First-principles data

* tetragonal ZrGeO$_{4}$ in P4/nbm: MACE-MPA-0 (machine-learned potential) lowest optical phonon frequency at Γ (imaginary shown as negative) 140.8 cm⁻¹
* hexagonal GaP, uniaxial strain ∥ [0001]: -2.4%: PBEsol lowest optical phonon frequency at Γ (imaginary shown as negative) 68.49 cm⁻¹
* rhombohedral Ni$_{3}$S$_{2}$ in R32, (0001) in-plane biaxial strain of -1.5%: MACE-MPA-0 (machine-learned potential) lowest optical phonon frequency at Γ (imaginary shown as negative) 159.2 cm⁻¹
* tetragonal ordered Si$_{0.25}$Ge$_{0.75}$ in P$\bar{4}$m2, (001) in-plane biaxial strain of +3.6%: r2SCAN lowest optical phonon frequency at Γ (imaginary shown as negative) 97.70 cm⁻¹
* rhombohedral InLiO$_{2}$ in R$\bar{3}$m, uniaxial strain ∥ [0001]: +1.5%: PET-OMAD-S (machine-learned potential) lowest optical phonon frequency at Γ (imaginary shown as negative) 92.64 cm⁻¹
* trigonal ordered Cd$_{0.5}$Zn$_{0.5}$S in P3m1: PBEsol lowest optical phonon frequency at Γ (imaginary shown as negative) 51.31 cm⁻¹, ε$_{∞}$ (isotropic average) 6.180, directionally averaged long-wavelength refractive index 2.486
* monoclinic ordered Si$_{0.5}$Sn$_{0.5}$ in C2/c, (001)-plane biaxial strain: +1%, cell clamped out of plane: MACE-MPA-0 (machine-learned potential) lowest optical phonon frequency at Γ (imaginary shown as negative) 60.96 cm⁻¹
* tetragonal Y$_{2}$Ba$_{3}$S$_{6}$ in I4/mmm: PET-MAD-S 1.6+D3(BJ) (machine-learned potential) lowest optical phonon frequency at Γ (imaginary shown as negative) 27.49 cm⁻¹
* wurtzite CuCl: PET-OMat-S (machine-learned potential) lowest optical phonon frequency at Γ (imaginary shown as negative) 34.25 cm⁻¹
* monoclinic Al$_{3}$Ga$_{2}$Sc$_{3}$N$_{8}$ in Pm: MACE-MPA-0 (machine-learned potential) lowest optical phonon frequency at Γ (imaginary shown as negative) 113.0 cm⁻¹
* perovskite TaKO$_{3}$, uniaxial strain ∥ [110]: +3%: PBEsol (remark: doubtful) lowest optical phonon frequency at Γ (imaginary shown as negative) -103.2 cm⁻¹
* monoclinic Zn$_{5}$CuO$_{6}$ in Cm: MACE-MPA-0 (machine-learned potential) lowest optical phonon frequency at Γ (imaginary shown as negative) 73.71 cm⁻¹
* In4AlSb5 in R3m: PET-OMAD-S (machine-learned potential) lowest optical phonon frequency at Γ (imaginary shown as negative) 26.80 cm⁻¹
* tetragonal rutile SnO$_{2}$, (001) in-plane biaxial strain of +3%: PET-MAD-S 1.6 (machine-learned potential) lowest optical phonon frequency at Γ (imaginary shown as negative) 111.0 cm⁻¹
* trigonal AlYO$_{3}$ in P3m1: PBE+D3(BJ) lowest optical phonon frequency at Γ (imaginary shown as negative) 137.1 cm⁻¹, ε$_{∞}$ (isotropic average) 4.001, directionally averaged long-wavelength refractive index 2.000, Δn (n$_{e}$ − n$_{o}$) -0.083 [measured: AlYO3 (Pnma): refractive index = 1.95, size of the birefringence = 0.017 (single crystal, at 589 nm); AlYO3 (orthorhombic distorted perovskite (Pbnm), Pnma): electronic permittivity = 3.7 (single crystal, along c, 300 K, spectroscopic ellipsometry)]
* tetragonal Ni$_{5}$Pd$_{6}$Mn in P4/mmm: PET-OMat-S (machine-learned potential) lowest optical phonon frequency at Γ (imaginary shown as negative) 46.39 cm⁻¹
* wurtzite GaN, (11$\bar{2}$0)-plane biaxial strain: +2.4%, cell clamped out of plane: PBEsol lowest optical phonon frequency at Γ (imaginary shown as negative) 136.7 cm⁻¹, ε$_{∞}$ (isotropic average) 6.223, directionally averaged long-wavelength refractive index 2.494 [measured: unstrained GaN (wurtzite, P63mc): electronic permittivity = 5.4, refractive index = 2.5 (298 K, near band gap energy)]
* tetragonal Au$_{2}$Ba$_{3}$O$_{6}$ in I4/mmm: MACE-MPA-0 (machine-learned potential) lowest optical phonon frequency at Γ (imaginary shown as negative) 45.24 cm⁻¹
* trigonal TiHf$_{2}$C$_{3}$ in P$\bar{3}$m1: PET-MAD-S 1.6 (machine-learned potential) lowest optical phonon frequency at Γ (imaginary shown as negative) 107.6 cm⁻¹
* monoclinic Ni$_{2}$NbSc in Pm: MACE-MPA-0 (machine-learned potential) lowest optical phonon frequency at Γ (imaginary shown as negative) 108.9 cm⁻¹
* Ru2GeSi in P21, -1.5% uniaxial strain along [010]: PET-OMat-S (machine-learned potential) lowest optical phonon frequency at Γ (imaginary shown as negative) 122.2 cm⁻¹
* NbWTe₄, atomically thin sheet, +3% equibiaxial in-plane strain: PBE lowest optical phonon frequency at Γ (imaginary shown as negative) 66.00 cm⁻¹
* trigonal ordered Ga$_{0.5}$Al$_{0.5}$N in P3m1: PBEsol lowest optical phonon frequency at Γ (imaginary shown as negative) 85.92 cm⁻¹, ε$_{∞}$ (isotropic average) 5.238, directionally averaged long-wavelength refractive index 2.289, Δn (n$_{e}$ − n$_{o}$) -0.009 [measured: Ga0.5Al0.5N (alloy, P63mc): electronic permittivity = 4.4 (film, in the basal plane, infrared ellipsometry)]
* trigonal PbGe$_{3}$ in P3m1: LDA (remark: doubtful: differences from other cells or methods may come from unequal k-meshes, smearings or other settings) lowest optical phonon frequency at Γ (imaginary shown as negative) 24.64 cm⁻¹